Calculated properties

cubic lithium superoxide [Pa-3, cubic], under an applied pressure of 2.5 GPa
functional: PET-MAD-S 1.6 (machine-learned potential)
mean atomic volume: 9 Å³ per atom
experiment: LiO2 (Fm-3m) at ambient pressure: volume 8.59 Å³/atom (diffraction)